Task: estimate the PET-OMat-S (machine-learned potential) result for La₂Zn₂Cu [C2/m].
Answer: cell volume per atom 23.6 Å3/atom

Task: estimate the r²SCAN+D3(BJ) result for C3H4I2O2 [P21/c].
Answer: cell volume per atom 16.3 Å3/atom
As measured, it has a volume of 16.35 Å³/atom (130 K, diffraction).

Q: What does PBEsol give for Cr₇Ga₃ [C2/m] (remark: doubtful)?
A: The cell volume per atom is 12.5 Å3/atom.

Task: estimate the r²SCAN result for Ta₅Ga₃ [I4/mcm].
Answer: cell volume per atom 16.6 Å3/atom

Task: estimate the PBEsol result for UPdAs₂ [P4/nmm].
Answer: cell volume per atom 18.1 Å3/atom

Task: estimate the PET-OMAD-S (machine-learned potential) result for face-centered tetragonal In (remark: doubtful).
Answer: cell volume per atom 25.6 Å3/atom
As measured, it has a volume of 26.02 Å³/atom (diffraction).

Task: estimate the HSE06 result for Ag2Al2S3Te [C2].
Answer: cell volume per atom 23.5 Å3/atom

Task: estimate the PBEsol result for BaCoZnAl [R3m] (+1.5% biaxial strain parallel to (11-20)).
Answer: cell volume per atom 22.5 Å3/atom

Task: estimate the PBEsol result for FeB-type TiB (+4.5% axial strain in the [100] direction).
Answer: cell volume per atom 10.7 Å3/atom
In the lab, unstrained TiB (Pnma) shows a volume of 10.67 Å³/atom (diffraction).

Q: What does rev-vdW-DF2 give for SnAsS₃ [C2/m]?
A: The cell volume per atom is 24.3 Å3/atom.

Q: What does LDA give for ScSeTe [P-1]?
A: The cell volume per atom is 24.8 Å3/atom.

Task: estimate the PBEsol result for Nb5Te4 [I4/m].
Answer: cell volume per atom 21.1 Å3/atom
Experiment gives it a volume of 21.63 Å³/atom (diffraction).